Calculated properties

Q: What does r2SCAN meta-GGA give for the Mg3NF3 (210) surface (space group Pm-3m) (MgF2 termination above Mg2NF, from the bulk band edges)?
A: The VBM depth below vacuum is 5.89 eV.

Task: estimate the r2SCAN meta-GGA result for the SmCuS2 (001) surface (space group P2_1/c) (half a plane of S termination above Cu, from the bulk band edges) (remark: 4f levels left out).
Answer: VBM depth below vacuum 5.29 eV

Q: What does HSE06 hybrid DFT give for the Bi2Si3O9 (10-11) surface (space group P6_3/m) (SiO termination above O, from the bulk band edges)?
A: The VBM depth below vacuum is 6.48 eV.

Task: estimate the HSE06 hybrid DFT result for the Sr2Fe3O3Se2 (100) surface (space group Pbam) (O termination above Fe and SrSe, from the bulk band edges).
Answer: VBM depth below vacuum 5.00 eV

Task: estimate the HSE06 hybrid DFT result for the TlGaI4 (010) surface (space group P2_1/c) (I (out of GaI) termination above I, I, Ga (out of GaI), I, Tl, Tl, I, GaI, I, I, I, I, GaI and I, from the bulk band edges).
Answer: VBM depth below vacuum 6.87 eV

Q: What does r2SCAN meta-GGA give for the beta-calcium tetraborate (100) surface (CaO termination above B, from the bulk band edges)?
A: The VBM depth below vacuum is 5.65 eV.

Task: estimate the r2SCAN meta-GGA result for the paraelectric tin thiohypodiphosphate (011) surface (SnS termination above 2 S, from the bulk band edges).
Answer: VBM depth below vacuum 5.98 eV

Q: What does HSE06 hybrid DFT give for the bismuth oxysulfide (110) surface (space group Pnnm) (Bi termination above O, from the bulk band edges)?
A: The VBM depth below vacuum is 4.98 eV.

Q: What does r2SCAN+U give for the (01-12) surface of CaMnF6 (space group R-3) (ending in F over 2 F, from the bulk band edges)?
A: The VBM depth below vacuum is 9.83 eV.

Task: estimate the r2SCAN+rVV10 result for the NdSBr (100) surface (space group P2_1/c) (Br termination above Nd, from the bulk band edges) (remark: 4f levels left out).
Answer: VBM depth below vacuum 6.60 eV

Q: What does r2SCAN+rVV10 give for the antimony triselenide (20-1) surface (space group C2/m) (SbSe termination above Se and Sb, from the bulk band edges)?
A: The VBM depth below vacuum is 4.74 eV.
In experiments on Sb2Se3 (orthorhombic, Pbnm setting, Pnma), the ionisation energy is 5.13 eV ((100) face, XPS valence band edge and secondary electron cut-off).

Task: estimate the r2SCAN+rVV10 result for the (001) surface of Ag2HgI4 (space group I-4) (ending in half a plane of Ag over 2 I, from the bulk band edges).
Answer: VBM depth below vacuum 6.20 eV

Task: estimate the r2SCAN meta-GGA result for the Zr2Ru3Sb2 (01-15) surface (space group R3m) (Ru termination above Zr and Ru, from the bulk band edges).
Answer: VBM depth below vacuum 3.87 eV

Task: estimate the r2SCAN meta-GGA result for the Ba2CaV2O8 (01-15) surface (space group R-3m) (O termination above 2 O, O and Ba2CaV2, from the bulk band edges).
Answer: VBM depth below vacuum 6.70 eV

Q: What does HSE06 hybrid DFT give for the Ba6Fe8S15 (100) surface (space group I4/m) (half a plane of Ba termination above 2 S, from the bulk band edges)?
A: The VBM depth below vacuum is 4.64 eV.

Task: estimate the r2SCAN meta-GGA result for the (100) surface of YCu7O12 (space group Im-3) (ending in 2 O over 2 O and 4 Cu, from the bulk band edges).
Answer: VBM depth below vacuum 6.91 eV

Task: estimate the r2SCAN+U result for the SrAg2MnV2O8 (10-2) surface (space group C2/c) (O termination above O, O and V, from the bulk band edges).
Answer: VBM depth below vacuum 5.87 eV

Q: What does HSE06 hybrid DFT give for the (10-10) surface of CsMgBr3 (space group P63/mmc) (ending in CsBr over 2 Br, from the bulk band edges)?
A: The VBM depth below vacuum is 6.46 eV.

Q: What does r2SCAN meta-GGA give for the andalusite-type Al2GeO5 (101) surface (O termination above O and AlGe, from the bulk band edges)?
A: The VBM depth below vacuum is 8.00 eV.

Task: estimate the HSE06 hybrid DFT result for the barium zirconate (010) surface (space group Imma) (BaO termination above ZrO2, from the bulk band edges).
Answer: VBM depth below vacuum 4.66 eV

Task: estimate the r2SCAN+rVV10 result for the (011) surface of CsCuBr3 (space group C2221) (ending in Br over Cu (out of CuBr), half a plane of Br, Br (out of CuBr) and Br, from the bulk band edges).
Answer: VBM depth below vacuum 6.59 eV

Task: estimate the r2SCAN meta-GGA result for the (110) surface of Ba2BiIrO6 (space group P-1) (ending in 2 O over BiIr, from the bulk band edges).
Answer: VBM depth below vacuum 4.62 eV

Task: estimate the HSE06 hybrid DFT result for the cobalt orthoborate (001) surface (space group Pnnm) (Co termination above 2 O, from the bulk band edges).
Answer: VBM depth below vacuum 6.25 eV

Q: What does r2SCAN meta-GGA give for the ordered Mg0.5Hg0.5S (10-10) surface (space group P3m1) (MgS termination above HgS, from the bulk band edges)?
A: The VBM depth below vacuum is 5.87 eV.

Task: estimate the r2SCAN meta-GGA result for the Ba3Y2Cu2PtO10 (11-1) surface (space group C2/m) (O termination above BaCu, from the bulk band edges).
Answer: VBM depth below vacuum 4.15 eV

Task: estimate the HSE06 hybrid DFT result for the potassium hexachlorocadmate (01-12) surface (space group R-3c) (half a plane of K termination above Cl, from the bulk band edges).
Answer: VBM depth below vacuum 5.91 eV

Task: estimate the HSE06 hybrid DFT result for the BaZn(BO3)F (11-20) surface (space group P-6) (O termination above O and BaZnBF, from the bulk band edges).
Answer: VBM depth below vacuum 7.47 eV

Task: estimate the r2SCAN meta-GGA result for the 6H-perovskite Ba3MgSb2O9 (10-10) surface (Ba2O2 (out of Ba2Sb2O2) termination above 2 O, 2 Sb (out of Ba2Sb2O2) and 4 O, from the bulk band edges).
Answer: VBM depth below vacuum 4.79 eV

Task: estimate the r2SCAN meta-GGA result for the In2IrO6 (110) surface (space group P4_2/mnm) (O termination above 2 O, from the bulk band edges).
Answer: VBM depth below vacuum 6.65 eV

Task: estimate the r2SCAN+rVV10 result for the C18H30CdN4O6S2 (111) surface (space group P-1) (2 H termination above OH (out of OH2), H (out of OH2) and C, from the bulk band edges).
Answer: VBM depth below vacuum 5.84 eV

Task: estimate the HSE06 hybrid DFT result for the Cu9O2(PO4)4(OH)2 (01-1) surface (space group P-1) (O termination above Cu, from the bulk band edges).
Answer: VBM depth below vacuum 7.53 eV

Task: estimate the r2SCAN meta-GGA result for the ordered Mg0.25Zn0.75S (110) surface (space group I-42m) (Zn2S2 termination above MgZnS2, from the bulk band edges).
Answer: VBM depth below vacuum 6.64 eV